PBE predicts that O6 Sn2 Ti1 Zr1 [P4mm] (at 8 GPa) has a volume of 13.1 Å³ per atom. PBEsol gives Al1 Cd1 Ga3 Mg1 S8 [R3m] a volume of 19.5 Å³ per atom. PBE+D3(BJ) gives ordered Ge0.5Si0.5C [P3m1] a volume of 11.3 Å³ per atom. SevenNet-0+D3(BJ) (machine-learned potential) predicts that O5 Ta2 [Pbam] (remark: doubtful: it relaxed to a cell whose proportions differ from the given one's by over 8%) has a volume of 16.7 Å³ per atom. Experimentally, O5 Ta2 (Pmmm) has a volume of 12.73 Å³/atom (diffraction). PBEsol predicts that C1 V2 [P-3m1] has a volume of 10.6 Å³ per atom. In the lab, C1 V2 (Pbcn) shows a volume of 10.99 Å³/atom (diffraction). WC predicts that HfGeSi2O8 [I-4m2] has a volume of 10.2 Å³ per atom. PBE predicts that CsCl-type RuTa has a volume of 16.0 Å³ per atom. In the lab, it shows a volume of 16.19 Å³/atom (diffraction). AM05 predicts that wurtzite InP [P6_3mc] has a volume of 25.9 Å³ per atom. In experiments on InP (F-43m), the volume is 25.27 Å³/atom (diffraction). PBE gives Cl6 Nb1 Ti1 [Fm-3m] (at 2 GPa) a volume of 27.3 Å³ per atom. PBEsol gives As1 F2 K1 Sn2 [P-6m2] (at 2 GPa) a volume of 20.8 Å³ per atom. MACE-MPA-0 (machine-learned potential) gives Sr2HfPbO6 [I4/m] a volume of 14.5 Å³ per atom. PBE predicts that Na2Li2TeSe [R3m] has a volume of 25.5 Å³ per atom.